Computed values

When KSrTe4 [P4/nbm] is calculated with DFT (r2SCAN), the cell volume per atom is 37.2 A^3/atom.

We ran r²SCAN+rVV10 on NiS$_{4}$ [P2/m, No. 10] and found that its largest site-resolved magnetic moment is 0.85 μB, its magnetization is 0.12 T, its magnitude of the spin polarisation of the Fermi-level density of states is 57 % and its energy by which FM order is favored over the best competing order is 16 meV per magnetic atom.

We ran DFT (r2SCAN) on Cs2TlAlF6 [Fm-3m] and found that its crystallographic density D$_{x}$ is 5.49 g cm⁻³, its formation energy ΔE$_{cp}$ relative to the most competing phases is -24 meV atom⁻¹ and its atomisation energy per atom is 4.44 eV per atom.

We ran DFT (r2SCAN) on CoF$_{3}$ [R-3c, No. 167] and found that its cell volume per atom is 12.0 A^3/atom. In experiments on it, the volume is 12.09 Å³/atom (diffraction).

When Ba$_{2}$Fe$_{2}$Al$_{2}$H$_{13}$ [P-6, No. 174] is calculated with DFT (r2SCAN), the cell volume per atom is 10.3 A^3/atom.

When Li$_{7}$N$_{2}$Br [R3m, No. 160] is calculated with r²SCAN+rVV10, the total magnetic moment per atom is 0.00 Bohr magnetons per atom.

When Ba$_{2}$CoSbO$_{6}$ [P6$_{3}$mc, No. 186] is calculated with r²SCAN+U, the crystallographic density D$_{x}$ is 6.68 g cm⁻³.

When K$_{3}$W$_{2}$Cl$_{9}$ [R3, No. 146] is calculated with r²SCAN+U, the cell volume per atom is 28.4 A^3/atom. Experimentally, K3W2Cl9 (P63/m) has a volume of 25.86 Å³/atom (diffraction).